Calculated properties

When the (010) surface of ordered Si₀.₅Sn₀.₅ [Pnnm, No. 58] (12.7 Å thick hydrogen-passivated film) is calculated with HSEsol, the calculated minimum vertical band gap is 1.440 eV.
When the (100) surface of Rb₂BaSn₂Se₄ [C2/m, No. 12] (film thickness 8.1 Å) is calculated with r2SCAN, the calculated minimum vertical band gap is 1.810 eV.
When the (112̄0) surface of Mg₂Pb₃S₃Se₂ [R3m, No. 160] (film thickness 4.0 Å) is calculated with HISS+SOC, the calculated minimum vertical band gap is 3.038 eV.
When W2Mo3S10 [Cm] is calculated with HISS+SOC, the calculated minimum vertical band gap is 2.009 eV. When Mo0.6W0.4S2 (alloy, P63/mmc) is measured, the optical gap is 1.83 eV (film, 5.2 nm, A exciton peak in optical transmission).
We ran HSE12s on the (0001) surface of hexagonal YH₃O₃ [P6₃/m, No. 176] (film thickness 5.2 Å) and found that its calculated minimum vertical band gap is 5.631 eV.
When a 2D slab of germanium monosulfide (GeS) [P6₃mc, No. 186] (2-layer-thick film) is calculated with HISS, the calculated minimum vertical band gap is 2.637 eV. Experiment gives bulk GeS (Pnma) a smallest direct gap of 1.6 eV (single crystal, room-temperature absorption).
We ran LDA on the (112̄0) surface of wurtzite aluminum phosphide [P6₃mc, No. 186] (film thickness 7.7 Å) and found that its calculated minimum vertical band gap is 1.893 eV. As measured, bulk AlP (zincblende, F-43m) has a smallest direct gap of 3.62 eV (300 K, excitonic gap, photoluminescence).
We ran r2SCAN on the (112̄0) surface of HgGeS [P3m1, No. 156] (film thickness 8.9 Å) and found that its calculated minimum vertical band gap is 1.278 eV.